Simulation summary

In experiments on Ba2P2S6 (P21/c), the band gap is 4.3 eV (powder, 295 K, UV-vis diffuse reflectance). When barium hexathiodiphosphate(IV) (Ba$_2$P$_2$S$_6$) (space group #14) is calculated with HSE06 hybrid DFT, the calculated smallest direct gap is 4.30 eV.